Simulation summary

CsScS2 (space group R3m, #160) by HSE06 => calculated width of the largest electronic gap close to EF 2.760 eV, calculated energy gap between occupied and unoccupied states 2.760 eV
Cd4S3Te (space group Pm, #6), neutral point defect Vac_Cd (site 2 of 4), supercell size: 32 atoms by HSE06 (remark: doubtful: the moment doesn't fit the electron count, so bands are partly filled on this k-mesh) => calculated width of the largest electronic gap close to EF 1.297 eV, calculated energy gap between occupied and unoccupied states 0.000 eV, total spin moment per cell 1.5 Bohr magnetons, max. atomic spin moment ms 0.215 Bohr magnetons
chalcopyrite AgGaS2 by DD-PBE0 => calculated width of the largest electronic gap close to EF 2.062 eV, calculated energy gap between occupied and unoccupied states 2.062 eV [lab value: band gap 2.7 eV (chalcopyrite, 298 K)]
AlB4N4As (space group I-4m2, #119) by HSE06 => calculated width of the largest electronic gap close to EF 0.996 eV, calculated energy gap between occupied and unoccupied states 0.996 eV
Y3RuO6 (space group R-3, #148) by r2SCAN0 (remark: doubtful) => calculated width of the largest electronic gap close to EF 3.325 eV
TiSn3S6Se2 (space group P-3m1), neutral Se vacancy, 36-atom cell by HSE06+D3(BJ) (remark: doubtful: the cells may differ in a second way, such as a distortion that only some of them made, so their differences needn't come from the stated change) => calculated width of the largest electronic gap close to EF 0.950 eV, calculated energy gap between occupied and unoccupied states 0.950 eV
BiSb3Se4Te2 (space group Cm, #8), point defect Cl_Se (site 2 of 4), 1 in every 12 substituted by optB88-vdW => calculated width of the largest electronic gap close to EF 0.299 eV, calculated energy gap between occupied and unoccupied states 0.000 eV
Sn4GeSe10 (space group P-3m1, #164) by HSE06+D3(BJ) => calculated width of the largest electronic gap close to EF 0.754 eV, calculated energy gap between occupied and unoccupied states 0.754 eV
CsCrSe2 (space group R-3m, #166) by HSE06 => calculated width of the largest electronic gap close to EF 1.694 eV, calculated energy gap between occupied and unoccupied states 1.694 eV, max. atomic spin moment ms 3.253 Bohr magnetons
CdZn3O4 (space group R-3m, #166) by PBE0 => calculated width of the largest electronic gap close to EF 2.646 eV, calculated energy gap between occupied and unoccupied states 2.646 eV [lab value: CdZn3O4 (alloy, P63mc): band gap 2.46 eV (film, near-band-edge luminescence)]
ZnHfN2 (space group P3m1), P substituting for N (6-fold site), 1 in 18 by HISS => calculated width of the largest electronic gap close to EF 3.391 eV, calculated energy gap between occupied and unoccupied states 3.391 eV
ZnMoO4 (space group P2/c, #13), point defect P_O (3-fold site), 1 in every 32 substituted by r2SCAN+SOC => calculated width of the largest electronic gap close to EF 1.061 eV, calculated energy gap between occupied and unoccupied states 0.000 eV [lab value: undoped ZnMoO4 (wolframite, P2/c): band gap 3.22 eV]
LaOH (space group F-43m, #216) by MVS => calculated width of the largest electronic gap close to EF 4.153 eV, calculated energy gap between occupied and unoccupied states 4.153 eV
CsKZnSn (space group Amm2, #38), neutral point defect Cs_K, supercell size: 32 atoms by PBEsol => calculated width of the largest electronic gap close to EF 0.430 eV, calculated energy gap between occupied and unoccupied states 0.430 eV
LiNbO3-type LiTaO3, point defect Sb_Li, 1 in every 14 substituted by rVV10 => calculated width of the largest electronic gap close to EF 2.434 eV, calculated energy gap between occupied and unoccupied states 0.000 eV [lab value: undoped LiTaO3 (R3c): band gap 4.71 eV (UV absorption edge)]
rock-salt SrO (space group Fm-3m) by r2SCAN+D3(BJ)-ATM => calculated width of the largest electronic gap close to EF 3.796 eV, calculated energy gap between occupied and unoccupied states 3.796 eV [lab value: band gap 6.0 eV (NaCl type, approximate)]
InGa2Sb3 (space group Cc) by HSE06+SOC => calculated width of the largest electronic gap close to EF 0.393 eV, calculated energy gap between occupied and unoccupied states 0.393 eV
BaAlBO3F2 (space group P-62c) by HSE06 => calculated width of the largest electronic gap close to EF 8.177 eV, calculated energy gap between occupied and unoccupied states 8.177 eV [lab value: optical gap 7.52 eV (UV absorption edge)]
In2AsSb (space group Pmc21, #26), neutral point defect Vac_Sb, supercell size: 32 atoms by B1WC (remark: doubtful: the k-mesh, or the interpolation on it, may be too coarse) => calculated width of the largest electronic gap close to EF 0.497 eV, calculated energy gap between occupied and unoccupied states 0.497 eV, total spin moment per cell 1 Bohr magnetons [lab value: InAs0.50Sb0.50 (alloy, zinc blende, F-43m): band gap 0.11 eV (film, 5 K, magneto-infrared transmission)]
NbOCl2Br (space group C2, #5) by HSE06+D3(BJ) => calculated width of the largest electronic gap close to EF 3.472 eV, calculated energy gap between occupied and unoccupied states 3.472 eV
scheelite-type BaWO4, point defect Cd_W, 1 in every 8 substituted by HSE06 (remark: doubtful) => calculated width of the largest electronic gap close to EF 3.104 eV
CuPN2 (space group I-42d, #122), point defect Pd_Cu, 1 in every 16 substituted by r2SCAN+rVV10 (remark: doubtful) => calculated width of the largest electronic gap close to EF 1.488 eV
IrSF, two-dimensional structure by HSE12s => calculated width of the largest electronic gap close to EF 3.183 eV, calculated energy gap between occupied and unoccupied states 3.183 eV
CaGeO3 perovskite (space group Pnma, #62), point defect Sr_Ca, 1 in every 8 substituted by PBEsol => calculated width of the largest electronic gap close to EF 2.151 eV, calculated energy gap between occupied and unoccupied states 2.151 eV
ScSbSeTe2, point defect As_Se in a sheet, 1 in every 4 substituted by r2SCAN => calculated width of the largest electronic gap close to EF 0.936 eV, calculated energy gap between occupied and unoccupied states 0.000 eV
Rb4CdZnSn2 (space group C2/m, #12), point defect In_Zn, 1 in every 4 substituted by HSE06 => calculated width of the largest electronic gap close to EF 0.328 eV, calculated energy gap between occupied and unoccupied states 0.000 eV
Ag2CdSnSe4 (space group I-42m, #121), point defect Bi_Se, 1 in every 20 substituted by HISS (remark: doubtful) => calculated width of the largest electronic gap close to EF 0.724 eV, calculated energy gap between occupied and unoccupied states 0.724 eV, total spin moment per cell 1 Bohr magnetons
Hf5S8Se2 (space group P3m1, #156), point defect As_S (site 6 of 8), 1 in every 24 substituted by HSE06+D3(BJ) => calculated width of the largest electronic gap close to EF 0.606 eV, calculated energy gap between occupied and unoccupied states 0.000 eV [lab value: undoped HfS1.6Se0.4 (alloy, P-3m1): band gap 1.73 eV (300 K, optical absorption edge)]
AgAlTe2 (space group I-42d), Co substituting for Al, 1 in 8 by LDA (remark: doubtful: the moment doesn't fit the electron count, so bands are partly filled on this k-mesh) => calculated width of the largest electronic gap close to EF 0.456 eV, calculated energy gap between occupied and unoccupied states 0.000 eV [lab value: undoped AgAlTe2 (I-42d): band gap 2.27 eV]
perovskite YbCrO3, neutral point defect Vac_O (4-fold site), supercell size: 40 atoms by PBEsol (remark: 4f levels left out; 4f moments left out) => calculated width of the largest electronic gap close to EF 0.875 eV, calculated energy gap between occupied and unoccupied states 0.875 eV
ScIn2N3 (space group P3m1, #156) by DD-r2SCANH => calculated width of the largest electronic gap close to EF 1.745 eV, calculated energy gap between occupied and unoccupied states 1.745 eV
RbMgSbBr6 (space group P312, #149), point defect Te_Br, 5.56% Te doping by PBEsol => calculated width of the largest electronic gap close to EF 1.996 eV, calculated energy gap between occupied and unoccupied states 0.529 eV